Computed values

Within PBE+D3(BJ), ordered AlTe0.5Se0.5 [R3m, rhombohedral] (remark: doubtful) is found to have a total (electronic + ionic) dielectric constant of 9.5.

LiZnP [F-43m] (-1% biaxial strain in the (001) plane) was studied in DFT (PBEsol), where its total (electronic + ionic) dielectric constant equals 14.8. In the lab, unstrained LiZnP (zincblende, F-43m) shows a static permittivity of 9.6.

Within DFT (PBEsol), Ba2HfO4 [I4/mmm] is found to have a total (electronic + ionic) dielectric constant of 28.0.

Mg2SnO4 [Fd-3m, cubic] (fixed Mg2GeO4 cell) was studied in DFT (PBEsol), where its total (electronic + ionic) dielectric constant equals 9.2. When unstrained Mg2SnO4 (alloy, Fd-3m) is measured, the static permittivity is 7.6 (microwave cavity).

Within PBE+D3(BJ), Sn3ZnO4 [Pmm2, orthorhombic] is found to have a total (electronic + ionic) dielectric constant of 16.5.

Within DFT (PBE), YInAlN3 [P-3m1, trigonal] (P-3m1 site ordering, fraction of unlike pairs = 33%) is found to have a total (electronic + ionic) dielectric constant of 59.7.

Within DFT (PBE), MgHfO3 [R3m] is found to have a total (electronic + ionic) dielectric constant of 18.5.

Within DFT (PBEsol), Li3As [P63/mmc, hexagonal] is found to have a total (electronic + ionic) dielectric constant of 12.0.

Li2TaSbO6 [R3, rhombohedral] was studied in DFT (PBEsol), where its total (electronic + ionic) dielectric constant equals 23.2.

stishovite (SiO2) (+1.2% strain applied along the [110] axis) was studied in DFT (PBE), where its total (electronic + ionic) dielectric constant equals 12.3. Experimentally, unstrained SiO2 (amorphous, quartz glass) has a static permittivity of 3.8.

Within DFT (PBEsol), LiCaP [P-62m] (-1% biaxial strain in the (0001) plane) (remark: doubtful) is found to have a total (electronic + ionic) dielectric constant of 15.7.

CaZn2P2 [P-3m1, trigonal] (biaxial ε_∥ = -0.75%, (11-20) plane) was studied in DFT (PBEsol) (remark: doubtful), where its total (electronic + ionic) dielectric constant equals 18.8.

Within PBE+D3(BJ), GaBNP [R3m] (on the lattice of AlBNP) (remark: doubtful) is found to have a total (electronic + ionic) dielectric constant of 10.1.

Within DFT (PBEsol), wurtzite MgTe ((0001) biaxial strain, ε_∥ = -4.5%, ε_⊥ = 0) is found to have a total (electronic + ionic) dielectric constant of 7.5. Experimentally, unstrained MgTe (β, wurtzite, P63mc) has a static permittivity of 6.1.

ordered ZnS0.5Te0.5 [P-4m2, tetragonal] (biaxial ε_∥ = -1%, (001) plane) was studied in DFT (PBE) (remark: doubtful), where its total (electronic + ionic) dielectric constant equals 11.3.

CdS [P63/mmc] (+1% uniaxial strain along [11-20]) was studied in DFT (PBEsol) (remark: doubtful), where its total (electronic + ionic) dielectric constant equals 30.3. As measured, unstrained CdS (P63mc) has a static permittivity of 8.9 (300 K).

rutile-type CaBr2 (+1% strain applied along the [110] axis) was studied in DFT (PBEsol), where its total (electronic + ionic) dielectric constant equals 7.7.

ScGaAl2O6 [P-3m1, trigonal] (fixed ScInAl2O6 cell) was studied in DFT (PBE), where its total (electronic + ionic) dielectric constant equals 19.2.

Within DFT-LDA, Sc2InAlN4 [P2/m, monoclinic] (biaxial ε_∥ = -0.5%, (001) plane) is found to have a total (electronic + ionic) dielectric constant of 45.6.

ordered Al0.5In0.5N [Cm, monoclinic] (biaxial ε_∥ = -0.75%, (001) plane) was studied in r2SCAN meta-GGA, where its total (electronic + ionic) dielectric constant equals 10.1.

WS2 [P63/mmc, hexagonal] (biaxial ε_∥ = -1%, (0001) plane) was studied in PBE+D3(BJ), where its total (electronic + ionic) dielectric constant equals 11.6.

MgGeP2 [I-42d, tetragonal] was studied in DFT (PBE), where its total (electronic + ionic) dielectric constant equals 12.0.

LaScO3 [P3m1] was studied in DFT (PBEsol), where its total (electronic + ionic) dielectric constant equals 23.7. In the lab, LaScO3 (Pnma) shows a static permittivity of 30 (298 K).

Cs3NbO8 [I-42m] was studied in DFT (PBE), where its total (electronic + ionic) dielectric constant equals 10.8.

Within DFT (PBEsol), ordered Hf0.5Zr0.5O2 [Pmmn, orthorhombic] (biaxial ε_∥ = -1%, (001) plane) is found to have a total (electronic + ionic) dielectric constant of 44.0. Measurements on Hf0.5Zr0.5O2 (orthorhombic Pca2_1 (ferroelectric), Pca21) find a static permittivity of 32 (film, 10 nm, 300 K, capacitance-electric field measurement).

HfZrGe2O8 [I-4m2, tetragonal] (biaxial ε_∥ = -4.5%, (001) plane) was studied in DFT (PBEsol), where its total (electronic + ionic) dielectric constant equals 15.5.

Within DFT (PBEsol), Be4SeS3 [P-43m] is found to have a total (electronic + ionic) dielectric constant of 7.4.

Within DFT (PBEsol), YCd2InO5 [P63/mmc, hexagonal] (remark: doubtful) is found to have a total (electronic + ionic) dielectric constant of 14.0.

4H-SiC was studied in DFT (PBE), where its total (electronic + ionic) dielectric constant equals 10.5. Experimentally, it has a static permittivity of 10 (4H, 298 K, undoped).

CsNbF6 [R-3, rhombohedral] (-1.5% strain applied along the [0001] axis) was studied in DFT (PBEsol), where its total (electronic + ionic) dielectric constant equals 6.5.

TiSiC2 [P3m1] was studied in DFT (PBE) (remark: doubtful), where its total (electronic + ionic) dielectric constant equals 22.2.

ScCu2InO4 [C2/m, monoclinic] (+3% strain applied along the [001] axis) was studied in DFT (PBEsol) (remark: doubtful), where its total (electronic + ionic) dielectric constant equals 11.7.